{"formula": "rutile RuO2", "xc": "GGA-PBEsol", "electronic density of states near the Fermi level (within about 0.2 eV) [states/eV per atom]": 0.570, "intraband plasma frequency ωp (isotropic average) [eV]": 3.637, "intraband plasma frequency ωp (E ∥ ab) [eV]": 3.632, "ħω_p,c [eV]": 3.647, "ρ × λ (directional average) [10⁻¹⁶ Ω m²]": 11.71, "ρλ perpendicular to the c-axis [10⁻¹⁶ Ω m²]": 12.03, "lab value": "plasma energy = 5.22 eV (Drude term of Drude-Lorentz fit, bulk), plasma energy = 3.16 eV (in the basal plane, reflectivity)"}
{"formula": "stannite SnCdCu2Se4", "sg": "I-42m", "case": "biaxially strained by -2.4% in the (001) plane", "xc": "GGA-PBEsol", "strain energy Es [meV per atom]": 5.634, "average in-plane stress (tensile positive) [GPa]": -1.598}
{"formula": "TiHfCN", "sg": "P4/mmm", "case": "+1.5% biaxial strain in the (001) plane", "xc": "MACE-MPA-0 (machine-learned potential)", "strain energy Es [meV per atom]": 9.827, "average in-plane stress (tensile positive) [GPa]": 9.197}
{"formula": "Ti4MgO8", "sg": "R-3m", "case": "biaxially strained by -1.6% in the (0001) plane", "xc": "GGA-PBEsol", "electronic density of states near the Fermi level (within about 0.4 eV) [states/eV per atom]": 0.337, "strain energy Es [meV per atom]": 6.577, "average in-plane stress (tensile positive) [GPa]": -5.622}
{"formula": "Ga2CdGeN4", "sg": "I-4", "xc": "SevenNet-l3i5 (machine-learned potential)", "G_Hill [GPa]": 77.11, "VRH-averaged elastic modulus E [GPa]": 200.0, "elastic tensor component C11 [GPa]": 225.6, "elastic tensor component C12 [GPa]": 133.0, "elastic tensor component C13 [GPa]": 134.0, "elastic tensor component C33 [GPa]": 224.3}
{"formula": "Ti2SrBaO6", "sg": "R3m", "case": "biaxially strained by -0.8% in the (0001) plane", "xc": "rigid-ion Morse (force field)", "remark": "doubtful", "cell volume per atom [A^3/atom]": 12.3}
{"formula": "Fe2BiLaO6", "sg": "R3", "case": "biaxially strained by -1.6% in the (0001) plane", "xc": "r²SCAN", "out-of-plane strain ε⊥ for the (0001) orientation [%]": 1.437}
{"formula": "SrPbSn2O6", "sg": "I-42m", "xc": "RPBE", "computed Eg (direct) [eV]": 2.102}
{"formula": "anti-CdCl2-type Cs2O", "sg": "R-3m", "case": "+2.4% biaxial strain in the (0001) plane", "xc": "GGA-PBEsol", "static εr": 12.5}
{"formula": "GaAlInN3", "sg": "P3m1", "xc": "r²SCAN", "computed Eg (direct) [eV]": 2.543}
{"formula": "Zr2CN", "sg": "C2/m", "case": "biaxially strained by +3.6% in the (001) plane", "xc": "AM05", "cell volume per atom [A^3/atom]": 13.0}
{"formula": "Sn3CdO4", "sg": "P4mm", "xc": "LDA", "orientationally averaged effective hole mass (harmonic average) [m₀]": 1.014}